Computed values

[DFT (PBE)] HfO6SnSr2 (I4/m), substitutional Sb impurity at the Sn site, 1 out of 4: lattice constant a = 5.782 Å, lattice constant c = 8.338 Å, mean distance from the doped site to its 6 nearest neighbours = 2.126 Å, change in volume per atom = 0.886 %
[DFT (PBEsol)] CoNi3Si8 (Cmmm), substitutional Li impurity at the Ni site (site 1 of 2), 1 out of 6: lattice constant a = 7.624 Å, lattice constant b = 10.74 Å, lattice constant c = 3.810 Å, mean distance from the doped site to its 8 nearest neighbours = 2.394 Å, change in volume per atom = 1.571 %
[r2SCAN meta-GGA] delta-titanium(III) nitride(110) surface, 7.4 Å thick layer: work function = 2.91 eV; vs experiment: TiN (Fm-3m): work function 3.74 eV (approximate value)
[r2SCAN meta-GGA] B4N3P (P3m1), (11-20) surface, 6.7 Å film: calculated smallest direct gap = 1.459 eV
[DFT (PBEsol)] MoW(010) surface (Cmmm), 11.1 Å thick layer: mean distance to the nearest neighbour = 2.663 Å, distance between the film's outermost nuclei = 8.743 Å, shortest distance between two atoms = 2.645 Å
[r2SCAN+D3(BJ)] NbWSe4 (P-6m2), Bi substituting for W, 1 in 4: lattice constant a = 3.490 Å, lattice constant c = 12.78 Å, mean distance from the doped site to its 6 nearest neighbours = 2.769 Å, change in volume per atom = 5.591 %
[SevenNet-0 (machine-learned potential)] InN2Sc (Pmmn): lowest optical phonon at the zone centre (negative if imaginary) = 107.4 cm⁻¹
[MACE-MPA-0 (machine-learned potential)] Nb3Co8Al (C2/m): bulk modulus = 220 GPa
[DFT (PBEsol)] Al6As4PSb (P3m1), neutral vacant As site (site 3 of 4), 48-atom supercell (remark: doubtful): net spin moment of the cell = 0.461 μB, largest spin moment on one atom = 0.077 μB
[PBEsol+D3(BJ)] β-trisilicon tetranitride (P63/m) (remark: doubtful: it includes the strain energy of another functional's geometry): formation energy = -1.34 eV per atom; vs experiment: formation enthalpy -828 kJ/mol, or -1.226 eV/atom (powder, 298.15 K, fluorine combustion calorimetry)
[PBE0@PBE] MgCdSSe (Pmm2): calculated band gap = 3.32 eV
[revPBE] Al3Pd2 (C2/m), substitutional Au impurity at the Pd site, -1.5% biaxial strain in the (11-20) plane, 1/12 doping (remark: doubtful: it includes the strain energy of another functional's geometry): substitution energy = 0.90 eV
[DFT (PBEsol)] BaFeO3 (Pm-3m): density of states within about 0.4 eV of the Fermi level = 0.263 states/eV per atom, spin polarisation near the Fermi level = -22.00 %, largest spin moment on one atom = 2.886 μB
[DFT (PBEsol)] dinickel boride(101) surface (I4/mcm), 8.0 Å thick layer: surface energy = 2.68 J/m²
[r2SCAN meta-GGA] elemental silicon (I41/amd), neutral O interstitial, biaxially strained by +1% in the (001) plane, supercell of 32 atoms, pure-element chemical potentials (remark: doubtful: it includes the strain energy of another functional's geometry): formation energy = -2.84 eV
[DFT (PBEsol)] O6PbSc2Sn (R3): hole mass (harmonic mean over directions) = 2.541 m_e
[DFT-LDA] VNiF (R3m), (11-20) surface, 5.2 Å film: density of states within about 0.2 eV of the Fermi level = 0.859 states/eV per atom
[PET-OMAD-S (machine-learned potential)] Co2Si2Zr(100) surface (I4/mmm), 7.4 Å thick layer: surface energy = 2.69 J/m²
[PBE+D3(BJ)] Mo4S7Se (Pm): lattice constant a = 5.478 Å, lattice constant b = 3.165 Å, lattice constant c = 12.18 Å
[HSE06 hybrid DFT] yttrium sesquioxide(0001) surface (R-3c), 5.1 Å thick layer: calculated band gap = 3.10 eV; vs experiment: bulk Y2O3 (Ia-3): band gap 5.6 eV (approximate)
[DFT (PBE)] Ge4Pb3Sn (Amm2): volume = 32.6 Å³ per atom
[DFT (PBE)] C6Si5Sn (P3m1), neutral C self-interstitial, 36-atom supercell: net spin moment of the cell = 1.995 μB, largest spin moment on one atom = 0.370 μB
[r2SCAN meta-GGA] N5Sc4Y (C2/m), substitutional Ti impurity at the Sc site (site 2 of 2), 1 out of 12: lattice constant a = 10.71 Å, lattice constant b = 3.230 Å, lattice constant c = 7.935 Å, mean distance from the doped site to its 6 nearest neighbours = 2.189 Å, change in volume per atom = -1.493 %
[DFT-LDA] Ni3Ru2Si10 (Immm): formation energy = -0.44 eV per atom
[DFT (PBEsol)] SrZn13 (Fm-3c), neutral vacant Zn site (12-fold site), zinc-rich, 28 atoms/cell: formation energy = 0.13 eV
[DFT (PBE)] HfTeS2 (P21/m), sheet, 2 layers: calculated band gap = 0.00 eV
[PET-OMat-S (machine-learned potential)] AlGa2P3(010) surface (Imm2), 11.7 Å thick layer: surface energy = 0.74 J/m²
[PET-OMAD-S+D3(BJ) (machine-learned potential)] Ga3InSe4 (P21/m): shear modulus (Hill average) = 20.65 GPa, Young's modulus (Hill average) = 52.33 GPa, Poisson's ratio (Hill average) = 0.267
[DFT (PBE)] AlZr3, film with its surfaces parallel to the (111) planes, approximately 8 Å thick, with Mg on the outermost Al sites: density of states within about 0.2 eV of the Fermi level = 1.580 states/eV per atom
[DFT (PBE)] GeHfO4 (P63mc), (10-10) surface, 5.2 Å film: ionization energy = 5.69 eV
[DFT (PBEsol)] AsCs2PSi (Ima2): hole mass (harmonic mean over directions) = 0.676 m_e, energy of mixing from Cs2SiP2 and Cs2SiAs2 in the Ibam structure = 2.435 meV/atom
[rev-vdW-DF2] BaBrCl(100) surface (P4/nmm), 12.3 Å thick layer: calculated band gap = 4.61 eV